Calculated properties

NiAgAl2 (R3m) was studied in MACE-MPA-0 (machine-learned potential), where its heat of formation equals -0.08 eV/atom.
Li4Nb3Ti (No. 229) was studied in DFT (PBEsol), where its heat of formation equals 0.63 eV/atom.
In experiments on MgGeO3 (phase not stated), the formation enthalpy is -1208.3 kJ/mol, or -2.5046 eV/atom (298 K). Within PBE+D3(BJ), MgGeO3 (No. 8) (remark: doubtful: it includes the strain energy of another functional's geometry) is found to have a heat of formation of -2.01 eV/atom.
Within DFT (PBEsol), Ga9Rb2Cs (No. 119) (remark: doubtful: it includes the strain energy of another functional's geometry) is found to have a heat of formation of -0.21 eV/atom.
ZrHf2Si3O12 (No. 1) was studied in SevenNet-0 (machine-learned potential), where its heat of formation equals -3.05 eV/atom.
RuWN (No. 129) was studied in DFT (PBEsol), where its heat of formation equals -0.15 eV/atom.
Zn3S2Se (Imm2) was studied in PBE+D4 (remark: doubtful: it includes the strain energy of another functional's geometry), where its heat of formation equals -0.85 eV/atom.
GaInO3 (No. 155) was studied in DFT-LDA, where its heat of formation equals -2.05 eV/atom.
Within PET-OMat-S (machine-learned potential), TiW4 (C2/m) is found to have a heat of formation of -0.07 eV/atom.
VTiHfWO8 (No. 3) was studied in TPSS (remark: doubtful: it includes the strain energy of another functional's geometry), where its heat of formation equals -2.65 eV/atom.
Within DFT (PBE), Al3NbTi2 (No. 164) (remark: doubtful: it includes the strain energy of another functional's geometry) is found to have a heat of formation of -0.27 eV/atom.
CoPdSi2 (P21) was studied in DFT (PBE) (remark: doubtful: it includes the strain energy of another functional's geometry), where its heat of formation equals -0.38 eV/atom.
As measured, NiK2F6 (Fm-3m) has a formation enthalpy of -1963 kJ/mol, or -2.261 eV per atom (at 298 K, by solution calorimetry). Within DFT-LDA, NiK2F6 (No. 225) is found to have a heat of formation of -2.41 eV/atom.
NiTi2HfSi4 (No. 6) was studied in MS2 (remark: doubtful: it includes the strain energy of another functional's geometry), where its heat of formation equals -0.42 eV/atom.
Within r2SCAN meta-GGA, NaGeTaO5 (No. 15) (remark: doubtful: it includes the strain energy of another functional's geometry) is found to have a heat of formation of -2.52 eV/atom.
Within DFT (PBEsol), CsK3S6 (Cm) is found to have a heat of formation of -0.85 eV/atom.
Experimentally, In2O3 (R-3c) has a formation enthalpy of -925.92 kJ/mol (α, 298 K). corundum-type In2O3 was studied in DFT (PBE) (remark: doubtful: it includes the strain energy of another functional's geometry), where its heat of formation equals -1.52 eV/atom.
Within PBE+D3, Cd3F2Br4 (No. 139) is found to have a heat of formation of -1.26 eV/atom.
Co3Fe2 (No. 139) was studied in DFT (PBEsol) (remark: doubtful: it includes the strain energy of another functional's geometry), where its heat of formation equals 0.00 eV/atom.
Within SevenNet-0+D3(BJ) (machine-learned potential), HgMgTe2 (R3m) is found to have a heat of formation of -0.45 eV/atom.
Within DFT (PBEsol), Na8SeS3 (No. 221) is found to have a heat of formation of -1.06 eV/atom.
Within r2SCAN+rVV10, Ge2Sc2Se5 (P-3m1) (remark: doubtful: it includes the strain energy of another functional's geometry) is found to have a heat of formation of -1.12 eV/atom.
Ag6TlKSe4 (No. 8) was studied in MACE-MPA-0 (machine-learned potential), where its heat of formation equals -0.31 eV/atom.
Hg3Ca2Sr (No. 164) was studied in MACE-MPA-0 (machine-learned potential), where its heat of formation equals -0.54 eV/atom.
NaAg3C2O6 (P-3m1) was studied in r2SCAN meta-GGA, where its heat of formation equals -1.07 eV/atom.
beta-Y2Si2O7 (C2/m) was studied in DFT (PBE), where its heat of formation equals -3.23 eV/atom.
SnCa2 (No. 62) was studied in optB88-vdW (remark: doubtful: it includes the strain energy of another functional's geometry), where its heat of formation equals -0.68 eV/atom.
Y3In3Al2N8 (Cm) was studied in DFT-LDA, where its heat of formation equals -1.06 eV/atom.
Within DFT (PBEsol), InGa2N3 (No. 11) is found to have a heat of formation of -0.07 eV/atom.
Ga5PAs4 (No. 160) was studied in PET-OMAD-S+D3(BJ) (machine-learned potential), where its heat of formation equals -0.28 eV/atom.
Within DFT (PBEsol), MoTiC (No. 156) is found to have a heat of formation of -0.51 eV/atom.
When TiMgO3 (R-3) is measured, the formation enthalpy is -1571.1 kJ/mol (298 K). Within DFT (PBEsol), geikielite (TiMgO3) (No. 148) is found to have a heat of formation of -3.06 eV/atom.